Simulation summary

When unstrained Sr2Si (Pnma) is measured, the volume is 33.35 Å³/atom (diffraction). With GAM, we obtain for cubic distrontium silicide (+1.6% biaxial strain in the (001) plane) a volume per atom of 37.1 Å^3/atom.
With rVV10, we obtain for rhombohedral antimony telluride (+1.6% uniaxial strain along [1-100]) a minimum optical phonon frequency ω_min at the Γ point (imaginary modes negative) of 44.55 cm^-1.
Calculations on manganese hexafluorozirconate (R-3, no. 148) with BLYP yield a largest on-site spin moment of 4.564 Bohr magnetons.
Calculations on ZnGa2STeSe2 (P1) with B3PW91 yield a calculated Eg of 2.59 eV.
With HSE06+D3(BJ), we obtain for In3Ga3SSe5 (Cm) (+1% biaxial strain in the (001) plane) a calculated Eg of 1.49 eV.
With r²SCAN+rVV10, we obtain for ordered NbSi0.75Ge0.25Se (I-42m, no. 121) (remark: doubtful: it includes the strain energy of another functional's geometry) a ΔEf of -0.69 eV atom⁻¹.
Calculations on ordered Ga0.5In0.5AlO3 (P-3m1, no. 164) (on the lattice of ScInAl2O6) with HSE06+BSE yield a n(589 nm) with excitonic effects of 1.988.
With PET-OMat-S (machine-learned potential), we obtain for Hf2Ru3Ni (R-3m, no. 166) (remark: without LO-TO splitting) an ω_max(Γ) of 304 cm^-1.
Calculations on ZrPd2Zn (P63/mmc, no. 194) with DFT-PBEsol yield a ΔEf of -0.66 eV atom⁻¹.
With DFT (r2SCAN), we obtain for KAgSe (P4/nmm, no. 129) (+3.6% shear strain between [001] and [110]) a minimum optical phonon frequency ω_min at the Γ point (imaginary modes negative) of 41.49 cm^-1.
With hybrid DFT (HSE06), we obtain for CaNi3Al2 (P6/mmm, no. 191) (at 2 GPa) (remark: without LO-TO splitting) an ω_max(Γ) of 391 cm^-1.
Calculations on Na3Sr3AsSb2 (P-62m, no. 189) with rVV10 yield a volume per atom of 30.8 Å^3/atom.